Simulation summary

Compound; Space group; System; Method; Remark; Result; observed
Na5AsS4Br2; Amm2; -; r²SCAN+rVV10; -; average volume per atom 25.2 A^3/atom; -
InSbTe3; R3m; (0001) surface; r²SCAN+rVV10; -; surface formation energy 0.17 J m-2; -
AlGeO3; P-31m; temperature: 300, grain: 20, mass of: Al, mass: 69.7; Boltzmann equation in r²SCAN, with Al's mass set to 69.7; -; direction-averaged κL (20 nm grains, 300 K, r²SCAN phonon BTE, one element's mass changed) 6.47 W m⁻¹ K⁻¹; -
La2MgMnO6; R-3; start: r²SCAN; spin-polarised G0W0 from r²SCAN (with PBEsol+U's spin-orbit coupling added); -; "G0W0 quasiparticle band gap including spin-orbit coupling (r2SCAN starting point) 4.33 eV; CBM exchange splitting Δex (G₀W₀/r²SCAN + SOC) 0.00 eV; r2SCAN+G0W0+SOC separation between the conduction band edge and the lowest unoccupied d state 0.00 eV"; -
γ-CuI; F-43m; gap: HSE06, wavelength: 589, thickness: 500; r²SCAN+rVV10 with independent particles and HSE06's gap, at long wavelengths; -; "n(0) (IPA) 2.31; static birefringence Δn (IPA) 0.000"; refractive index = 2.346 (cubic, at 589 nm)
Ba4Nb14O23; Cmmm; -; r2SCAN; -; average volume per atom 13.2 A^3/atom; volume = 13.10 Å³/atom (diffraction)
ordered Zr0.25Ti0.75N (01-18); R-3m; -; r2SCAN; -; vacuum work function 2.57 eV; -
güggenite (Cu2MgO3); -; -; Boltzmann equation in r²SCAN+U; -; "coherence fraction κC/κL at 300 K (r2SCAN+U, BTE) 1.85 %; mean relative phonon linewidth at 300 K (r2SCAN+U) 1.5 %"; -
monazite-type BiPO4; P21/c; element: O, site: O3; the Bethe-Salpeter equation for an X-ray absorption spectrum (on r²SCAN's bands); at one of O's 4 sites; X-ray absorption cross section at the first maximum of the oxygen K edge from the Bethe–Salpeter equation 1.37 Mb; -
MgIn2N2; R-3m; -; HSE06; -; calculated band-gap energy 1.11 eV; -
barium uranate (BaUO4); Pbcm; -; Boltzmann equation in r²SCAN; -; "r2SCAN coherence fraction κC/(κP + κC) at 300 K 12.35 %; max-to-min anisotropy ratio of the phonon thermal conductivity at 300 K from r²SCAN BTE calculations 1.59; lowest directional κL at 300 K (r2SCAN, phonon BTE) 2.00 W m⁻¹ K⁻¹; mode-averaged phonon linewidth normalized by frequency at 300 K with the r2SCAN meta-GGA 2.6 %; lattice thermal conductivity (κxx + κyy + κzz)/3 at 300 K (r2SCAN, BTE) 2.78 W m⁻¹ K⁻¹"; -
CdBeSe2 (210); Pna2_1; -; r²SCAN+rVV10; -; surface formation energy 0.52 J m-2; -
Ta4MoMn; P4/mmm; gap: HSE06; Meep, on r²SCAN; -; "mask ΔBF between two pitches 9.4 nm; image contrast of the mask's dense lines 90.6 %"; -
Zn2SiS4; I-42m; -; r2SCAN; -; "volumetric mass density 3.29 g/cm3; ΔE vs. competing phases 5 meV per atom; cohesion energy 3.66 eV per atom"; -
Ho3Pt; Pnma; -; r2SCAN; "4f moments left out; the magnetic order is undecided"; "maximum local moment m_max 0.04 Bohr magnetons; magnetisation μ0M 0.05 T; abs((N_↑ − N_↓)/(N_↑ + N_↓)) at EF 16 %; energy advantage of parallel spin alignment over the best alternative arrangement 4 meV per magnetic atom"; -
La2Y2O (001); P4/mmm; -; r²SCAN+rVV10; -; surface formation energy 1.07 J m-2; -
Mg5SeS4; R-3m; -; G0W0 from r²SCAN, with spin-orbit coupling where it matters, averaged at 300 K, over all directions; -; average electron effective mass (G0W0) 0.337 m_0; -
ordered Mg0.5Zn0.5S; Pna2_1; temperature: 300; r2SCAN; -; "r2SCAN-BTE phonon thermal conductivity at 300 K, maximised over all directions 13.47 W m⁻¹ K⁻¹; isotope-pure κph at T = 300 K, averaged over directions (BTE, r2SCAN) 13.27 W m⁻¹ K⁻¹; 4ph share of heat-carrying phonon scattering at T = 300 K in r2SCAN 8.3 %; r2SCAN BTE mean free path Λ50 at 50% thermal conductivity accumulation at 300 K 196.5 nm; r2SCAN phonon thermal conductivity in the a direction at 300 K from Boltzmann transport theory 12.32 W m⁻¹ K⁻¹; BTE-calculated b-direction phonon thermal conductivity κph at 300 K in r2SCAN 12.73 W m⁻¹ K⁻¹"; -
neodymium metaborate (NdB3O6); C2/c; -; HSE06; -; "κ_lat (a axis, 300 K, HSE06 BTE) 6.13 W m⁻¹ K⁻¹; bb component of the lattice thermal conductivity tensor at 300 K (BTE with HSE06 force constants) 2.77 W m⁻¹ K⁻¹; HSE06 lattice thermal conductivity κ_lat in the c direction at 300 K from the phonon Boltzmann equation 3.13 W m⁻¹ K⁻¹; κ-weighted median phonon MFP (HSE06, BTE, 300 K) 7.9 nm; directionally averaged lattice thermal conductivity κL of the isotopically pure crystal at 300 K from the HSE06 phonon BTE 5.02 W m⁻¹ K⁻¹; 4-phonon scattering normalised by total scattering for heat-transporting modes at 300 K (phonon Boltzmann equation, HSE06 hybrid DFT) 10.6 %"; -
ordered ZnTe0.5Se0.5; R3m; -; G0W0 with spin-orbit coupling; -; calculated band-gap energy 1.58 eV; ZnTe0.5Se0.5 (alloy, F-43m): band gap = 2.12 eV
Sc2Si3; Fdd2; -; r2SCAN; -; blueshift of the highest-frequency Raman-active mode under 1% linear compression 19.1 cm-1; -
GeIrS (001); P2_1/c; -; r2SCAN; -; surface formation energy 1.15 J m-2; -
PbZr3O4F6; Fm-3m; -; r2SCAN; -; calculated Kane energy at the minimum direct band gap 0.00 eV; -
Al4SiC4; P6_3mc; -; r2SCAN; -; r2SCAN-BTE phonon thermal conductivity at 300 K, maximised over all directions 32.34 W m⁻¹ K⁻¹; -